DFT results

ordered Hf$_{0.25}$Zr$_{0.75}$Zn$_{2}$ [P3m1]; PBEsol; density of states N(E) averaged over approximately E$_{F}$ ± 0.4 eV 0.944 states/eV per atom
MgZn$_{4}$S$_{4}$Se [Imm2]; PBE0; calculated electronic band gap 3.9 eV
Hf$_{2}$RuAl$_{3}$ [P6$_{3}$/mmc]; HSEsol; calculated electronic band gap 0.0 eV
Y5CoLi4 [P4/mmm]; PET-OMat-S (machine-learned potential); lowest zone-centre optic mode frequency (negative when imaginary) 41.90 cm^-1
C$_{20}$H$_{13}$Br$_{2}$As [P$\bar{1}$]; CAM-B3LYP; calculated min. direct gap 6.755 eV
Pb6S2SeTe3 [Pmmm]; r2SCAN+rVV10; enthalpy of formation -0.5 eV per atom
Cd3Mg2Te5 [R3m], +0.8% biaxial strain in the (0001) plane; LAK; calculated min. direct gap 1.755 eV; vs experiment: Cd0.6Mg0.4Te (alloy, F-43m): band gap 2.35 eV (film, 5 K)
TaNb$_{2}$MoW$_{12}$ [Fmmm]; HSE06; atomic volume 16 Å³ per atom